Calculated properties

[r2SCAN meta-GGA] Au2SrBa4S7O in Cm: density = 5.306 g/cc, average nearest-neighbor distance = 2.516 Å, a = 12.81 Å, unit-cell parameter b = 9.614 Å, c = 8.103 Å, β angle of the conventional unit cell = 127.1 deg
[HSE06+D3] C2HgN2S2 in P21/c: density = 3.678 g/cc, average nearest-neighbor distance = 1.478 Å, a = 5.989 Å, unit-cell parameter b = 4.189 Å, c = 11.40 Å, β angle of the conventional unit cell = 90.82 deg; vs measured: C2HgN2S2 (C2/m): density = 3.7 g/cm³
[r2SCAN meta-GGA] ordered PdTe0.25Se1.75 in P3m1: density = 7.291 g/cc, average nearest-neighbor distance = 2.541 Å, a = 7.606 Å, c = 5.028 Å, mean separation ⟨d⟩ between tellurium and its 3 closest neighbors = 2.669 Å, mean separation ⟨d⟩ between selenium and its 3 closest neighbors = 2.538 Å
[r2SCAN meta-GGA] Ta2TiRh9 in P-3m1: density = 12.96 g/cc, average nearest-neighbor distance = 2.717 Å, a = 5.445 Å, c = 6.667 Å, Ti-site bond length averaged over the 12 nearest neighbours = 2.719 Å
[r2SCAN meta-GGA] Sc2Si2O7 in P21/c: density = 3.421 g/cc, average nearest-neighbor distance = 1.705 Å, a = 4.682 Å, unit-cell parameter b = 10.18 Å, c = 5.292 Å, β angle of the conventional unit cell = 96.76 deg; vs measured: Sc2Si2O7 (C2/m): density = 3.39 g/cm³
[r2SCAN meta-GGA] KO2Cl in Cmcm: density = 2.478 g/cc, average nearest-neighbor distance = 1.881 Å, a = 6.149 Å, unit-cell parameter b = 6.330 Å, c = 7.336 Å, K-site bond length averaged over the 8 nearest neighbours = 2.916 Å; vs measured: a = 6.145, b = 6.38, c = 7.375 Å (293 K, diffraction, on the paper's own axes)
[HSE06 hybrid DFT] InSc3LaN5 in Imm2: density = 5.823 g/cc, average nearest-neighbor distance = 2.236 Å, a = 3.320 Å, unit-cell parameter b = 4.585 Å, c = 17.18 Å, La-site bond length averaged over the 6 nearest neighbours = 2.505 Å
[r2SCAN meta-GGA] ordered Mg0.75Zn0.25S in I-42m: density = 2.527 g/cc, average nearest-neighbor distance = 2.388 Å, a = 5.598 Å, c = 11.18 Å, S-site bond length averaged over the 4 nearest neighbours = 2.423 Å
[DFT (PBEsol)] Ga2ZnLa3 in P4/mmm: density = 6.777 g/cc, average nearest-neighbor distance = 3.194 Å, a = 3.665 Å, c = 11.34 Å, Ga-site bond length averaged over the 14 nearest neighbours = 3.425 Å
[r2SCAN meta-GGA] CdS (cadmium monosulfide) in R3m: density = 4.723 g/cc, average nearest-neighbor distance = 2.545 Å, a = 4.161 Å, c = 30.48 Å, Cd-site bond length averaged over the 4 nearest neighbours = 2.546 Å; vs measured: CdS (hexagonal, P63mc): density = 4.83 g/cm³ (293 K)
[r2SCAN meta-GGA] Ga2Ni4TiY in P-6m2: density = 7.275 g/cc, average nearest-neighbor distance = 2.478 Å, a = 4.049 Å, c = 8.216 Å, Ti-site bond length averaged over the 14 nearest neighbours = 2.765 Å
[r2SCAN meta-GGA] Rb2PbGeBr6 in R-3, at 3 GPa: density = 4.763 g/cc, average nearest-neighbor distance = 2.852 Å, Rb-site bond length averaged over the 6 nearest neighbours = 3.511 Å
[r2SCAN meta-GGA] InAuTe2 in I-42d: density = 7.056 g/cc, average nearest-neighbor distance = 2.765 Å, a = 6.440 Å, c = 12.87 Å, In-site bond length averaged over the 4 nearest neighbours = 2.835 Å
[r2SCAN meta-GGA] ZnHg2Mg3S6 in P3m1: density = 4.359 g/cc, average nearest-neighbor distance = 2.449 Å, a = 4.029 Å, c = 19.83 Å, S-site bond length averaged over the 4 nearest neighbours = 2.473 Å
[r2SCAN meta-GGA] TlKSi in P-6m2: density = 4.678 g/cc, average nearest-neighbor distance = 2.996 Å, a = 4.517 Å, c = 5.456 Å, Tl-site bond length averaged over the 3 nearest neighbours = 2.608 Å
[HSE06 hybrid DFT] HgAgCuI4 in I-4: density = 5.631 g/cc, average nearest-neighbor distance = 2.701 Å, a = 6.415 Å, c = 12.60 Å, mean separation ⟨d⟩ between silver and its 4 closest neighbors = 2.862 Å, mean separation ⟨d⟩ between copper and its 4 closest neighbors = 2.642 Å
[r2SCAN meta-GGA] TiAl3 (titanium trialuminide) in Pmmm: density = 3.337 g/cc, average nearest-neighbor distance = 2.719 Å, a = 2.960 Å, unit-cell parameter b = 3.933 Å, c = 5.507 Å, Ti-site bond length averaged over the 12 nearest neighbours = 2.821 Å; vs measured: TiAl3 (I4/mmm): density = 3.4 g/cm³
[r2SCAN meta-GGA] AlGa3N2Sb2 in Cmm2: density = 5.680 g/cc, average nearest-neighbor distance = 2.140 Å, a = 6.574 Å, unit-cell parameter b = 8.000 Å, c = 5.644 Å, mean separation ⟨d⟩ between antimony and its 4 closest neighbors = 2.682 Å
[r2SCAN meta-GGA] NiAgTe in F-43m: density = 8.594 g/cc, average nearest-neighbor distance = 2.643 Å, a = 6.103 Å, Ag-site bond length averaged over the 4 nearest neighbours = 2.643 Å
[r2SCAN meta-GGA] Pt4Rh3Ru in P4/mmm: density = 16.75 g/cc, average nearest-neighbor distance = 2.671 Å, a = 3.318 Å, c = 10.72 Å, mean first-shell distance ⟨R⟩ for the Pt site = 2.809 Å
[r2SCAN meta-GGA] Al3PAsSb in C222: density = 3.549 g/cc, average nearest-neighbor distance = 2.466 Å, a = 5.776 Å, unit-cell parameter b = 17.31 Å, c = 5.776 Å, Al-site bond length averaged over the 4 nearest neighbours = 2.503 Å
[HSE06 hybrid DFT] NaAlO2 (sodium aluminum dioxide) in I-42d: density = 2.787 g/cc, average nearest-neighbor distance = 1.910 Å, a = 5.015 Å, c = 7.768 Å, Na-site bond length averaged over the 4 nearest neighbours = 2.353 Å; vs measured: NaAlO2 (β, Pna21): density = 2.74 g/cm³
[r2SCAN+D3(BJ)] W2HfS6 in P-31m: density = 7.155 g/cc, average nearest-neighbor distance = 2.438 Å, a = 5.789 Å, c = 5.906 Å, W-site bond length averaged over the 6 nearest neighbours = 2.432 Å
[r2SCAN meta-GGA] CsCl-type SrTe in Pm-3m: density = 5.258 g/cc, average nearest-neighbor distance = 3.534 Å, a = 4.081 Å, minimum Sr–neighbor distance d_min = 3.534 Å; vs measured: SrTe (rock-salt, Fm-3m): density = 4.83 g/cm³
[r2SCAN meta-GGA] Nb2MoAu2 in I4/mmm: density = 13.09 g/cc, average nearest-neighbor distance = 2.809 Å, a = 3.345 Å, c = 15.32 Å, Mo-site bond length averaged over the 14 nearest neighbours = 2.990 Å
[r2SCAN meta-GGA] Mg2RaTeS2 in Immm: density = 4.731 g/cc, average nearest-neighbor distance = 2.715 Å, a = 4.292 Å, unit-cell parameter b = 5.523 Å, c = 13.81 Å, Te-site bond length averaged over the 2 nearest neighbours = 2.821 Å
[HSE06 hybrid DFT] ordered Al2Se0.5S2.5 in P1: density = 2.531 g/cc, average nearest-neighbor distance = 2.236 Å, a = 6.561 Å, unit-cell parameter b = 6.594 Å, c = 7.105 Å, mean separation ⟨d⟩ between selenium and its 2 closest neighbors = 2.418 Å
[r2SCAN meta-GGA] Cu3Pt2Sr in P6/mmm: density = 10.94 g/cc, average nearest-neighbor distance = 2.661 Å, a = 5.317 Å, c = 4.144 Å, Cu-site bond length averaged over the 8 nearest neighbours = 2.619 Å
[DFT (PBEsol)] ScCaAgF6 in P3: density = 4.897 g/cc, average nearest-neighbor distance = 2.214 Å, a = 6.010 Å, c = 3.327 Å, Ag-site bond length averaged over the 6 nearest neighbours = 2.518 Å
[r2SCAN meta-GGA] ordered Ga0.2Al0.8N in R3m: density = 3.873 g/cc, average nearest-neighbor distance = 1.894 Å, a = 3.108 Å, c = 38.08 Å, N-site bond length averaged over the 4 nearest neighbours = 1.904 Å
[r2SCAN meta-GGA] Ti3Ta5C4 in Cm: density = 11.23 g/cc, average nearest-neighbor distance = 2.160 Å, a = 10.73 Å, unit-cell parameter b = 6.152 Å, c = 4.916 Å, β angle of the conventional unit cell = 91.15 deg
[r2SCAN meta-GGA] InIrZrMg in F-43m, -1.5% isotropic strain within the (001) plane: density = 9.844 g/cc, average nearest-neighbor distance = 2.851 Å, shortest Ir–neighbor distance in the first coordination shell = 2.851 Å, maximum distance from Ir to its first-shell neighbors = 2.851 Å, out-of-plane strain normal to (001) = 2.340 %